Calculated properties

Within DFT (PBE), calcium iron phosphide (Ca2FeP2) in Ibam, No. 72 is found to have a formation enthalpy of -0.9 eV atom⁻¹.
Within DFT (r2SCAN), Ca2Ge in Pnma is found to have a formation enthalpy of -0.7 eV atom⁻¹.
Within DFT (PBE), indium(I) bromide in Fm-3m, No. 225 is found to have a formation enthalpy of -0.7 eV atom⁻¹. Experimentally, InBr (Cmcm) has a formation enthalpy of -41.9 kcal/mol, or -0.908 eV/atom (298 K).
scandium manganese phosphide (ScMn2P2) in I4/mmm, No. 139 was studied in DFT (PBE), where its formation enthalpy equals -0.9 eV atom⁻¹.
Within PBE+U, cesium manganese chloride (CsMnCl4) in R-3, No. 148 is found to have a formation enthalpy of -1.6 eV atom⁻¹.
Within DFT (r2SCAN), potassium magnesium palladium fluoride (K2MgPdF6) in P4/mmm, No. 123 is found to have a formation enthalpy of -2.8 eV atom⁻¹.
Within DFT (r2SCAN), Na3Fe2O6 in C2 is found to have a formation enthalpy of -1.5 eV atom⁻¹.
Within r2SCAN+rVV10, barium palladium fluoride (BaPdF4) in Cmc21, No. 36 is found to have a formation enthalpy of -2.8 eV atom⁻¹.
Within hybrid DFT (HSE06), rhombohedral perovskite potassium niobate is found to have a formation enthalpy of -2.6 eV atom⁻¹. When KNbO3 (orthorhombic perovskite, Amm2) is measured, the formation enthalpy is -1336 kJ/mol (powder, 298 K, oxide melt solution calorimetry with thermochemical cycle).
As2Mn3Ni3Sb in I-4m2, No. 119 was studied in DFT (r2SCAN), where its formation enthalpy equals -0.4 eV atom⁻¹.
Within DFT (r2SCAN), Hf3BeIn in Pm-3m is found to have a formation enthalpy of 0.0 eV atom⁻¹.
manganese iron sulfide (MnFe2S4) in R3m, No. 160 was studied in r2SCAN+rVV10, where its formation enthalpy equals -0.7 eV atom⁻¹.
intermetallic GdCo3Ni2 in P6/mmm, No. 191 was studied in DFT (r2SCAN), where its formation enthalpy equals -0.1 eV atom⁻¹.
Within r2SCAN+rVV10, BaZnAl in Pnma is found to have a formation enthalpy of -0.2 eV atom⁻¹.
LiYGa4 in P-6m2 was studied in DFT (r2SCAN), where its formation enthalpy equals -0.6 eV atom⁻¹.
Within hybrid DFT (HSE06), LiN2RbSi in Cccm, No. 66 is found to have a formation enthalpy of -0.8 eV atom⁻¹.
YNi7Al4 in P4/mmm was studied in DFT (r2SCAN), where its formation enthalpy equals -0.5 eV atom⁻¹.
Within DFT (r2SCAN), KScTe4 in P4/nbm is found to have a formation enthalpy of -1.0 eV atom⁻¹.
chromium iridium fluoride (CrIrF6) in R-3, No. 148 was studied in r2SCAN+U, where its formation enthalpy equals -2.3 eV atom⁻¹.
strontium platinum germanide (Sr4Pt5Ge3) in R3, No. 146 was studied in DFT (r2SCAN), where its formation enthalpy equals -0.9 eV atom⁻¹.
Within DFT (r2SCAN), strontium nickel manganese nitride (SrNiMnN2) in Pmmn, No. 59 is found to have a formation enthalpy of -0.5 eV atom⁻¹.
lutetium zirconium oxide (Lu2Zr3O9) in P1, No. 1 was studied in DFT (r2SCAN), where its formation enthalpy equals -3.8 eV atom⁻¹.
Within DFT (r2SCAN), lanthanum platinum aluminum silicide (LaPtAlSi2) in I4mm, No. 107 is found to have a formation enthalpy of -0.9 eV atom⁻¹.
Within DFT (PBE), Na2CrO4-type lithium cobalt phosphate is found to have a formation enthalpy of -1.8 eV atom⁻¹.